Crystal, Space group, Case, experiment, Theory, Remark, Result
FeGe2(100) surface, I4/mcm, "top layer Ge, then Fe", -, r²SCAN, -, E_surf 1.35 J/m^2
huntite-type YGa3(BO3)4(10-11) surface, -, "top layer O, then O and B and, on the other side, top layer 2 O, then Ga", -, r²SCAN, -, γ_avg 0.89 J/m^2; height of occupied surface states above the valence-band maximum (VBM) 0.88 eV; unoccupied surface-state position below the conduction band edge 0.69 eV; directionally averaged mean tensile surface stress f 3.1 N/m
SrTiO3, R-3c, Co dopant on a Ti site, -, HSE06, "By its imaginary polar vibration the perfect crystal would distort at 0 K, and these numbers are for the undistorted form", E(0/−1) - E_VBM 0.76 eV; E_CBM - E(0/−1) 2.64 eV; E(−1/−2) - E_VBM 1.71 eV; E_CBM - E(−1/−2) 1.69 eV
M-type LuTaO4, C2/c, -, -, r²SCAN, -, NN Ta–O separation 1.86 Å; NN Lu–O separation 2.25 Å
KTlO2, R-3m, "(21-34) surface, ending in KTlO2 over KTlO2, from the bulk band edges", -, r²SCAN, -, E_vac − E_VBM 4.69 eV
HgZnTe2(110) surface, Pmc21, "top layer HgZnTe2, then HgZnTe2, from the bulk band edges", -, r2SCAN+rVV10, -, E_vac − E_VBM 5.15 eV
cubic diamond (C), -, pair made of P at a substitutional site and a H interstitial defect, -, HSE06, P_C–H_i(+2) is lower with its parts further apart, binding energy of the complex (positive means attraction) for Fermi energy at the valence band edge -1.16 eV
Al3O3N, R-3m, "Cr on Al's site, site 9d at 0.5 0 0.5", -, r2SCAN with HSE06 band edges, further charges may be stable, FWHM at 300 K of the luminescence from electron capture by a centre of charge +1 0.69 eV
orthorhombic MoB(001) surface, -, "top layer MoB, then MoB", -, r²SCAN, -, work function Φ 4.25 eV
MnSc2TeO8(112) surface, Cmmm, "top layer 4 O, then MnSc2Te, from the bulk band edges", -, r2SCAN+U, -, CBM depth below vacuum 5.83 eV
SnB2O3F2, P31m, "S dopant on a F site, at the chemical potential limit most favorable to the defect", -, r2SCAN+rVV10 with HSE06 band edges, further charges may be stable, defect formation enthalpy with the Fermi energy at midgap 1.63 eV
BaAu2SnS4, C2221, "(011) surface, ending in AuS2 over 2 S, from the bulk band edges", -, HSE06, -, E_vac − E_VBM 5.71 eV
SrTaF7, P21/m, hole self-trapping, -, r²SCAN, -, trapping energy E_trap 1.61 eV; Et − Ev 4.19 eV; energy cost of the lattice distortion 2.58 eV
SrCaCo(PO4)2(001) surface, P-1, "top layer Co, then O", -, r2SCAN+U, -, displacement of surface cobalt atoms away from the middle of the slab -0.33 Å
Ti2C, R-3m, "(0001) surface, ending in Ti over C", -, r²SCAN, -, E_surf 1.97 J/m^2
AgIn5Se8, P-42m, "F dopant on a Se site, Wyckoff position 4n (0.28, 0.28, 0.88), chemical-potential limit that minimizes the defect formation energy", -, r2SCAN+rVV10 with HSE06 band edges, -, defect formation energy of the +1 charge state for EF at the valence band edge 0.12 eV; defect formation energy of the 0 charge state for EF at the valence band edge 1.29 eV; defect formation energy of the -1 charge state for EF at the valence band edge 2.62 eV
NiNb2O6(110) surface, Pbcn, "top layer O, then O and NiNb, from the bulk band edges", -, r2SCAN+U, -, E_vac − E_VBM 6.93 eV
Zr3InC(011) surface, Cmcm, "top layer Zr, then Zr and Zr", -, r²SCAN, -, displacement of surface zirconium atoms away from the middle of the slab -0.24 Å
BiInTeS2, P21/m, Pb dopant on a Bi site, -, HSE06, -, E(+3/−1) - E_VBM 0.63 eV; E_CBM - E(+3/−1) 0.98 eV
RhGa3(111) surface, P42/mnm, "top layer 2 Ga, then Rh", -, r²SCAN, -, work function Φ 4.60 eV
aragonite CaCO3, Pnma, "La dopant on a Ca site, at the chemical potential limit most favorable to the defect", -, r2SCAN with HSE06 band edges, -, defect formation enthalpy with the Fermi energy at midgap 0.20 eV
Sr3Fe2O7, I4/mmm, -, "ordered moment 3.58 μB (for Fe, give or take 0.11, the in-plane moment of an elliptical helix, smaller along c, at 10 K, by neutron diffraction, on a single crystal)", r2SCAN+U, -, iron site moment 3.48 μB
K2SnBi(110) surface, Pbcm, "top layer K, then K and K", -, r2SCAN+rVV10, -, E_surf 0.35 J/m^2
W3Se4S2, P-6m2, hole self-trapping, -, r2SCAN+rVV10, "The perfect crystal gains by a distortion that a defect or a carrier set off in another calculation, so it is probably unstable at 0 K, and these numbers are for the undistorted form; no self-trapped carrier was found", trapping energy E_trap 0.00 eV
CeIr2Si(001) surface, I41/amd, "top layer Ir, then Ce", -, r²SCAN, -, site-projected magnetic moment of the outermost Ce atoms 0.83 μB
CdTe, -, "Sn_i migration, zinc-blende, q = +2", -, r²SCAN, this method missed its lab check, migration energy barrier for 3D percolation 0.81 eV
γ-Si3N4, Fd-3m, O dopant on a N site, -, r2SCAN with HSE06 band edges, -, E(+1/−1) - E_VBM 4.49 eV; E_CBM - E(+1/−1) 0.26 eV
Zr3Al4C6, R-3m, "neutral vacancy on the Zr sublattice, 6c position, (x, y, z) = (0, 0, 0.39), zirconium-rich environment", -, r²SCAN, -, E_f 7.77 eV
MgCdTe2, Pmn21, "Li dopant on a Mg site, at the chemical potential limit most favorable to the defect", -, r2SCAN+rVV10 with HSE06 band edges, further charges may be stable, defect formation enthalpy with the Fermi energy at midgap 0.14 eV
rhombohedral Ni3C(0001) surface, -, "top layer a half layer of C, then 3 Ni", -, r²SCAN, -, work function Φ 5.42 eV
V5P3, P63/mcm, "(0001) surface, ending in V3P3 over 2 V and, on the other side, ending in 2 V over V3P3", -, r²SCAN, -, γ_avg 1.64 J/m^2; directionally averaged mean tensile surface stress f 2.3 N/m
In3GaP4(110) surface, P-43m, "top layer P, then 2 In, from the bulk band edges", -, HSE06, -, E_vac − E_VBM 5.54 eV